Computed values

zinc-blende indium monophosphide (F-43m, No. 216), at 3 GPa by GLLB-SC => mean electron effective mass 0.10 electron masses [experiment: InP (cubic, F-43m) at ambient pressure: electron mass = 0.08 m_e]
LaIn (Pm-3m, No. 221), on the lattice of YIn by LDA => density of states within about 0.2 eV of the Fermi level 0.743 states/eV per atom, mean Fermi velocity 3.245 10⁵ m/s, shear modulus (Hill average) 21.92 GPa, Young's modulus (Hill average) 61.48 GPa, elastic constant C11 109.3 GPa, elastic constant C12 102.5 GPa
B2 ScCu by r2SCAN => density of states within about 0.2 eV of the Fermi level 0.637 states/eV per atom, mean Fermi velocity 5.423 10⁵ m/s, shear modulus (Hill average) 42.77 GPa, Young's modulus (Hill average) 111.7 GPa, elastic constant C11 140.4 GPa, elastic constant C12 73.20 GPa
anti-CdCl2-type dicesium oxide, at 3 GPa by PBEsol => lattice constant a 3.962 Å, lattice constant c 18.53 Å, density 5.571 g/cm³, mean distance to the nearest neighbour 2.749 Å, shortest distance from Cs to its first shell of neighbours 2.749 Å, longest distance from Cs to its first shell of neighbours 2.749 Å [experiment: Cs2O (CdCl2 type, R-3m) at ambient pressure: density = 4.69 g/cm³ (pycnometric); Cs2O (R-3m) at ambient pressure: a = 4.256, c = 18.99 Å (X-ray powder diffraction)]
AuIn2 (Fm-3m, No. 225) by PBEsol => density of states within about 0.2 eV of the Fermi level 0.347 states/eV per atom, mean Fermi velocity 11.38 10⁵ m/s, shear modulus (Hill average) 22.47 GPa, Young's modulus (Hill average) 61.03 GPa, elastic constant C11 96.64 GPa, elastic constant C12 59.08 GPa
β-sodium azide, +0.8% biaxial strain in the (0001) plane by LDA => energy relative to the unstrained cell 0.244 meV/atom, mean in-plane stress, positive in tension 0.350 GPa
cubic aluminium antimonide, +0.75% uniaxial strain along [111] by PBEsol => bulk modulus 53 GPa [experiment: unstrained AlSb (4-coordinated, F-43m): bulk modulus = 57.3 GPa]
TaTi2C3 (P-3m1) by SevenNet-0 (machine-learned potential) => volume 10.6 Å³ per atom
Ti2Li (I4/mmm, No. 139) by LDA => volume 16.8 Å³ per atom
ordered Mg0.5Cd0.5S (R3m, No. 160) by PBEsol => volume 23.6 Å³ per atom
CdZnSSe (P3m1, No. 156) by PET-OMAD-S (machine-learned potential) => shear modulus (Hill average) 20.68 GPa, Young's modulus (Hill average) 55.72 GPa, elastic constant C11 88.16 GPa, elastic constant C12 48.03 GPa, elastic constant C13 41.90 GPa, elastic constant C33 107.5 GPa
CsAu (caesium auride) (Pm-3m, No. 221) by PBEsol (remark: without LO-TO splitting) => highest zone-center phonon frequency 60 cm⁻¹
ScP (scandium monophosphide) (Fm-3m, No. 225), on the lattice of ScAs by r2SCAN => density of states within about 0.2 eV of the Fermi level 0.097 states/eV per atom, shear modulus (Hill average) 57.62 GPa, Young's modulus (Hill average) 136.6 GPa, elastic constant C11 153.2 GPa, elastic constant C12 32.07 GPa, elastic constant C44 55.73 GPa
NaTaN2 (R-3m, No. 166), -1.6% biaxial strain in the (11-20) plane by PBEsol => volume 11.4 Å³ per atom
TaSiC2 (R-3m, No. 166) by PBEsol => elastic constant C13 128.5 GPa, elastic constant C33 579.8 GPa, elastic constant C44 137.8 GPa, Drude plasma energy (mean over directions) 5.841 eV, Drude plasma energy (in the basal plane) 5.540 eV, Drude plasma energy (along c) 6.400 eV
fluorite cadmium difluoride (Fm-3m, No. 225), +1.6% biaxial strain in the (001) plane by PBEsol => volume 13.3 Å³ per atom [experiment: unstrained CdF2 (Fm-3m): volume = 13.03 Å³/atom (diffraction)]
delafossite CuScO2 (R-3m) by rigid-ion Morse (force field) => elastic constant C11 226.5 GPa, elastic constant C12 69.24 GPa, elastic constant C13 82.55 GPa, elastic constant C33 519.0 GPa, elastic constant C44 -9.17 GPa
TiMoC (P3m1, No. 156) by WC => calculated band gap 0.00 eV
ordered InP0.75Sb0.25 (P-43m, No. 215) by LDA => lowest optical phonon at the zone centre (negative if imaginary) 53.63 cm⁻¹
Ge5Si (P3m1, No. 156) by PBEsol => lattice constant a 3.991 Å, lattice constant c 9.761 Å, density 4.826 g/cm³, mean distance to the nearest neighbour 2.431 Å, shortest distance from Ge to its first shell of neighbours 2.405 Å, longest distance from Ge to its first shell of neighbours 2.465 Å
RuIrAgCu (P3m1, No. 156) by optB86b-vdW => formation energy 0.18 eV per atom
Cd2SSe (P3m1) by PET-OMAD-S (machine-learned potential) => shear modulus (Hill average) 15.36 GPa, Young's modulus (Hill average) 42.14 GPa, elastic constant C11 75.83 GPa, elastic constant C12 47.41 GPa, elastic constant C13 40.00 GPa, elastic constant C33 87.55 GPa
CaCN2 (calcium carbodiimide) (R-3m, No. 166), at 4 GPa by PBEsol => lattice constant a 3.567 Å, lattice constant c 14.73 Å, density 2.460 g/cm³, mean distance to the nearest neighbour 1.522 Å, shortest distance from C to its first shell of neighbours 1.231 Å, longest distance from C to its first shell of neighbours 1.231 Å [experiment: CaCN2 (F5_1 type, R-3m) at ambient pressure: a = 3.68, c = 14.88 Å; CaCN2 (trigonal, R-3m) at ambient pressure: density = 2.29 g/cm³ (293 K)]
NiB (Cmcm), -2.4% biaxial strain in the (100) plane, other dimensions held by PBEsol => resistivity at 300 K 8.2 μΩ cm [experiment: unstrained NiB (Cmcm): resistivity = 50 μΩ cm (295 K)]
TaHfCN (P4/mmm) by PET-OMat-S (machine-learned potential) => volume 11.5 Å³ per atom
CaGaO (P4/nmm, No. 129), on the lattice of CaGaN by r2SCAN+D3(BJ) => density of states within about 0.2 eV of the Fermi level 0.244 states/eV per atom
ordered In0.5Al0.5Sb (P-4m2, No. 115), -0.75% biaxial strain in the (001) plane by LDA => volume 31.0 Å³ per atom
Nb4Si2CN (P-3m1, No. 164) by revPBE => density of states within about 0.2 eV of the Fermi level 0.405 states/eV per atom
Ga3P2N (P3m1) by PBEsol => volume 17.1 Å³ per atom
zinc-blende ZnSe (F-43m), +1.5% biaxial strain in the (001) plane by r2SCAN+D3(BJ) => mean electron effective mass 0.13 electron masses [experiment: unstrained ZnSe (F-43m): electron mass = 0.14 m_e (298 K)]
ordered In0.5Ga0.5N (R3m, No. 160), +3.6% uniaxial strain along [0001], other dimensions held by GFN1-xTB (tight binding) => energy relative to the unstrained cell 8.844 meV/atom, uniaxial stress, positive in tension 5.189 GPa
Hf3NbB8 (P6/mmm, No. 191) by PET-OMAD-S (machine-learned potential) => elastic constant C44 228.5 GPa, highest zone-centre vibration of the computed cell 770.4 cm⁻¹, energy of mixing from HfB2 and NbB2 in the P6/mmm structure -10.91 meV/atom, Poisson's ratio (Hill average) 0.157, longitudinal speed of sound in a polycrystal 6.971 km/s, transverse speed of sound in a polycrystal 4.447 km/s